Calculated properties

DFT-PBE run on tetragonal Fe₂PtPd (I4/mmm) finished: net spin moment = 1.7 μ_B/atom
DFT-HSE06 run on brucite-type H₂MnO₂, 2D form, 3L (remark: not the ground state) finished: net spin moment = 1.0 μ_B/atom
DFT-PBEsol run on NiAs-type CrTe (101̄0), 3.6 Å thick finished: net spin moment = 2.0 μ_B/atom
HSEsol run on orthorhombic CrCS (100) (Pmn2₁), 5.8 Å thick (remark: doubtful: the cells may differ in a second way, such as a distortion that only some of them made, so their differences needn't come from the stated change) finished: net spin moment = 0.3 μ_B/atom
DFT-PBEsol run on rhombohedral Fe₂Ni₂AsP (112̄0) (R3̄m), 3.7 Å thick finished: net spin moment = 0.7 μ_B/atom
DFT-PBEsol run on cubic EuTe (001) (Fm3̄m), 9.6 Å thick finished: net spin moment = 3.5 μ_B/atom
LDA (VWN) run on bcc Fe (001), 18.4 Å thick finished: net spin moment = 2.3 μ_B/atom
DFT-PBEsol run on CsCl-type CoSi finished: net spin moment = 0.2 μ_B/atom
WC run on NiAs-type CrSb (P63/mmc), (10-10) surface, 6.8 Å film finished: net spin moment = 1.5 μ_B/atom
vdW-DF-C09 run on CoAgAl2 (P4/mmm), (110) surface, 4.0 Å film finished: net spin moment = 0.0 μ_B/atom
DFT-PBE run on NiFePdCo (P31m) finished: net spin moment = 1.4 μ_B/atom [experiment: Fe0.25Co0.25Ni0.25Pd0.25 (alloy, Fm-3m): saturation moment per atom 1.478 μB (magnetization isotherm at 50 K)]
DFT (LDA) run on hexagonal close-packed Ni finished: net spin moment = 0.6 μ_B/atom [experiment: Ni (Fm-3m): saturation moment per atom 0.6 μB (bulk)]